Calculated properties

CaEu₂Ga₃Si₃ (P6₃/mmc, No. 194); PBE+U; atomic volume 22.8 Å3/atom
PdAu7 (Fm-3m); EAM (force field); atomic volume 16.7 Å3/atom
Zn2InGaO5 (P63/mmc), +1.5% biaxial strain in the (0001) plane; GGA-PBEsol; average electron effective mass 0.18 m0; vs expt.: unstrained Zn2InGaO5 (P63/mmc): electron mass 0.2 m_e (Seebeck coefficient against carrier density)
MoSi2C3 (P3m1), +1% biaxial strain in the (0001) plane; GGA-PBEsol; atomic volume 11.3 Å3/atom
CdCuO₂ (P4/mmm, No. 123); GGA-PBEsol; E_f -0.64 eV per atom
BaSrHf₂O₆ (Amm2, No. 38); vdW-DF-cx; atomic volume 14.2 Å3/atom
C15 ZrMn₂ (Fd3̄m, No. 227); GGA-PBE; atomic volume 14.4 Å3/atom
InAlN₂ (P3m1, No. 156); GW (G₀W₀@PBE); calculated band-gap energy 1.38 eV; vs expt.: Al0.5In0.5N (alloy, wurtzite, P63mc): optical gap 2.56 eV (film, sputtered on sapphire, degenerate n-type 10^20-10^21 cm-3, Burstein-Moss shifted)
WS₂, two-dimensional structure; MACE-MPA-0 (machine-learned potential); frequency of the lowest Γ-point optical mode (negative values denote imaginary frequencies) 262.2 1/cm
NiAg (P4/mmm, No. 123); EAM (force field); K0 127 GPa
GeBi₃InTe₇ (P3m1, No. 156); rVV10; volumetric mass density 6.935 g/cm^3; average nearest-neighbor distance 3.088 Å; a 4.432 Å; c lattice constant 24.04 Å; mean bond length between the In site and its 6 nearest neighbours 3.105 Å
Cs2Pb2Cl5Br (Cmmm), +4.5% shear strain between [010] and [100]; GGA-PBEsol; calculated band-gap energy 1.79 eV
Zn₄SSeTe₂ (R3m, No. 160); MACE-MPA-0 (machine-learned potential); C44 17.97 GPa; Poisson's ratio (Voigt–Reuss–Hill average) 0.308; vL (polycrystal) 3.853 km s⁻¹; S-wave velocity of the polycrystalline material 2.030 km s⁻¹; ΘD (elastic) 228.3 K
ZrTi (Pm3̄m, No. 221), under 10 GPa pressure; EAM (force field); atomic volume 18.6 Å3/atom
ScAlN2 (R-3m), +2.4% biaxial strain in the (10-10) plane; MACE-MPA-0 (machine-learned potential); atomic volume 10.4 Å3/atom
Hf₂WSiO₈ (Pm, No. 6); PET-OMat-S (machine-learned potential); frequency of the lowest Γ-point optical mode (negative values denote imaginary frequencies) -176.8 1/cm